{"compound": "rhombohedral Li1 Na1 Nb2 Se6", "space_group": "R32", "method": "PBE", "heat of formation [eV per atom]": -0.70}
{"compound": "orthorhombic Co1 Fe3 Ni5 Pt3", "space_group": "Pmmm", "system": "under +2.25% shear between [001] and [100]", "method": "PBEsol", "electronic density of states near the Fermi level (within about 0.4 eV) [states/eV per atom]": 0.895, "degree of spin polarisation around EF [%]": -49.25, "maximum local spin moment [μB]": 2.963, "E(ε) − E(0) [meV atom⁻¹]": 2.835, "shearing stress [GPa]": 3.344}
{"compound": "monoclinic Nb1 Si4 Zr1", "space_group": "C2/m", "method": "SevenNet-0 (machine-learned potential)", "atomic volume [Å³/atom]": 16.0}
{"compound": "orthorhombic As1 Ga1 In3 P3", "space_group": "Pmm2", "system": "biaxially strained by +1.2% in the (001) plane", "method": "PBEsol", "calculated VBM–CBM gap [eV]": 0.36}
{"compound": "cubic MgPb2TeO6", "system": "biaxially strained by +1.5% in the (001) plane", "method": "r2SCAN", "remark": "doubtful", "direction-averaged hole mass mh (harmonic mean) [m_0]": 0.661}
{"compound": "rhombohedral Fe1 Ge3 Li8 Zn1", "space_group": "R3c", "method": "PBE", "heat of formation [eV per atom]": -0.28}
{"compound": "WC-type HfN", "system": "under 5 GPa pressure", "method": "LDA", "remark": "doubtful", "mean Fermi velocity ⟨vF⟩ [10⁵ m/s]": 3.560}
{"compound": "AuCuSn2", "space_group": "C2/m", "system": "-3% uniaxial strain along [001]", "method": "PBE", "first-shell Au bond distance (max.) [Å]": 2.870, "average transverse strain [%]": 0.827}
{"compound": "Sb", "space_group": "Pm-3m", "method": "PBE", "mean Fermi velocity ⟨vF⟩ [10⁵ m/s]": 15.55}
{"compound": "monoclinic Ge5 P8 Si1", "space_group": "Pm", "method": "PBEsol", "heat of formation [eV per atom]": 0.23}
{"compound": "cubic ZnTe", "system": "-1.6% [001] uniaxial strain", "experimental value": "unstrained ZnTe (F-43m): volume = 28.22 Å³/atom (diffraction)", "method": "RPBE", "atomic volume [Å³/atom]": 30.4}
{"compound": "tetragonal As2 Ga1 In1", "space_group": "P-4m2", "system": "fixed InGaP2 cell", "experimental value": "unstrained Ga0.5In0.5As (alloy, F-43m): band gap = 0.81 eV", "method": "HSE06+D3(BJ)", "calculated VBM–CBM gap [eV]": 1.21}
{"compound": "trigonal S2 Se2 Ta1 W1", "space_group": "P3m1", "system": "+2.4% strain along [1-100], no Poisson relaxation", "method": "LDA", "remark": "doubtful: the average over energy may be far from the value at the Fermi level itself, and can even change the other way", "electronic density of states near the Fermi level (within about 0.4 eV) [states/eV per atom]": 0.353}
{"compound": "hexagonal Ag5 Ba1", "space_group": "P6/mmm", "system": "biaxially strained by -0.8% in the (0001) plane", "method": "PET-OMat-S (machine-learned potential)", "E(ε) − E(0) [meV atom⁻¹]": 0.602, "average in-plane stress (σxx + σyy)/2 (tensile > 0) [GPa]": -0.522}
{"compound": "TlInV2O6", "space_group": "R-3", "system": "R-3 order with 0% unlike pairs", "method": "PBE0", "calculated VBM–CBM gap [eV]": 3.55}
{"compound": "cubic B6 Mn21 Sn2", "space_group": "Fm-3m", "method": "PBE", "atomic volume [Å³/atom]": 10.6}